{"compound": "LuTaO4", "space_group": "P2/c", "system": "(001) surface, 5.2 Å film", "method": "PET-OMat-S (machine-learned potential)", "surface energy per unit area [J/m²]": 1.18}
{"compound": "BaGa₂", "space_group": "P4/nmm", "system": "tin substitutional on gallium (Sn_Ga) (site 2 of 2), 1 of 16 replaced", "method": "r2SCAN+D3(BJ)-ATM+SOC", "remark": "doubtful: it includes the strain energy of another functional's geometry", "ΔE_sub [eV]": -0.21}
{"compound": "BaSrHf₂O₆", "space_group": "P4/mmm", "method": "optB86b-vdW", "calculated VBM–CBM gap [eV]": 3.69}
{"compound": "Al₃Sb₂As", "space_group": "P3m1", "method": "PBE", "cell length a [angstrom]": 4.288, "unit-cell edge length c [angstrom]": 10.49}
{"compound": "NiIn₂", "space_group": "I4/mcm", "system": "(101)-oriented surface, film thickness 10.5 Å", "method": "PET-OMat-S (machine-learned potential)", "surface energy per unit area [J/m²]": 0.64}
{"compound": "Mn₂PdNi", "system": "film with its surfaces parallel to the (110) planes, thickness t ≈ 8 Å (ordered-cell indices), Cr substitution at the outermost Mn sites", "method": "r2SCAN", "work function [eV]": 4.37}
{"compound": "Cu₄BiAsP₂S₄", "space_group": "Pm", "method": "LDA", "remark": "doubtful: it includes the strain energy of another functional's geometry", "formation energy referenced to the Pm phases of Cu₄BiAs₃S₄ and Cu₄BiP₃S₄ [meV/atom]": 4.677}
{"compound": "Zr2SnSiO8", "space_group": "I-4m2", "method": "r2SCAN", "remark": "doubtful: it includes the strain energy of another functional's geometry", "formation energy [eV per atom]": -3.00}
{"compound": "Cd₂Zn₃S₄Te", "space_group": "R3m", "system": "(112̄0)-oriented surface, film thickness 8.1 Å", "method": "PET-OMat-S (machine-learned potential)", "surface energy per unit area [J/m²]": 0.15}
{"compound": "TiWAgCu₂", "space_group": "I4mm", "system": "(110)-oriented surface, film thickness 5.7 Å", "method": "PBEsol", "work function [eV]": 4.33}
{"compound": "Cu2O", "space_group": "Pn-3m", "system": "neutral O interstitial, 24-atom cell, Cu-rich", "method": "rev-vdW-DF2", "remark": "doubtful: it includes the strain energy of another functional's geometry", "formation energy [eV]": 1.38}
{"compound": "NbP", "space_group": "I4₁md", "system": "(110)-oriented surface, film thickness 5.9 Å", "method": "PBEsol", "calculated VBM–CBM gap [eV]": 0.00, "experiment": "bulk NbP (I41md): band gap = 0 eV (a metal, no gap)"}
{"compound": "CdZnO₂", "space_group": "P3m1", "system": "(112̄0)-oriented surface, film thickness 10.1 Å", "method": "PBEsol0", "conduction band minimum below the vacuum level [eV]": 4.35}
{"compound": "BiSeI", "space_group": "Pnma", "system": "neutral native selenium interstitial (Seᵢ), 24-atom host supercell, chemical potentials taken from the elemental phases", "method": "LDA", "remark": "doubtful: it includes the strain energy of another functional's geometry", "formation energy [eV]": 1.06}
{"compound": "YTaC₂", "space_group": "R3̄m", "system": "(112̄0)-oriented surface, film thickness 9.7 Å", "method": "LDA", "calculated VBM–CBM gap [eV]": 0.00}
{"compound": "K4ZnP2", "space_group": "R-3m", "system": "S substituting for P, 1 in 8", "method": "PBEsol", "remark": "doubtful: the moment doesn't fit the electron count, so bands are partly filled on this k-mesh", "calculated largest eigenvalue gap in the neighborhood of the Fermi level [eV]": 0.686, "calculated gap between the highest occupied and lowest unoccupied levels [eV]": 0.000}
{"compound": "LuNi₂B₂C", "space_group": "I4/mmm", "system": "(100)-oriented surface, film thickness 7.0 Å", "method": "r2SCAN", "remark": "doubtful: it includes the strain energy of another functional's geometry", "surface energy per unit area [J/m²]": 2.47}
{"compound": "face-centered cubic La", "method": "PET-OMat-S (machine-learned potential)", "volume per atom [Å3/atom]": 36.6, "experiment": "volume = 37.13 Å³/atom (diffraction)"}
{"compound": "NbSiC₂", "space_group": "R3m", "system": "(112̄0)-oriented surface, film thickness 4.8 Å", "method": "PBEsol", "N(E) within ~0.2 eV of EF [states/eV per atom]": 0.265}
{"compound": "PtPdGeSi", "space_group": "Pmn2₁", "system": "(100)-oriented surface, film thickness 3.6 Å", "method": "WC", "N(E) within ~0.2 eV of EF [states/eV per atom]": 0.561}
{"compound": "Be₃ZnO₄", "space_group": "Amm2", "method": "MACE-MPA-0 (machine-learned potential)", "incompressibility [GPa]": 158}
{"compound": "Li₂PbGeS₄", "space_group": "I4̄2m", "system": "neutral lithium vacancy (V_Li), 32-atom host supercell, chemical potentials taken from the elemental phases", "method": "PET-OMat-S (machine-learned potential)", "formation energy [eV]": 2.98}
{"compound": "Mn", "space_group": "Fm3̄m", "method": "PBEsol", "cell length a [angstrom]": 3.460, "density ρ [g/cm³]": 8.810, "average nearest-neighbor distance ⟨dNN⟩ [angstrom]": 2.447, "Mn–neighbour distance averaged over the 12 closest atoms [angstrom]": 2.447, "experiment": "Mn (α, A12, I-43m): density = 7.43 g/cm³ (293 K)"}
{"compound": "LuZrPt₂Au₂", "space_group": "Cm", "method": "r2SCAN", "remark": "doubtful: it includes the strain energy of another functional's geometry", "formation energy referenced to the C2/m phases of LuZrAu₄ and LuZrPt₄ [meV/atom]": -90.59}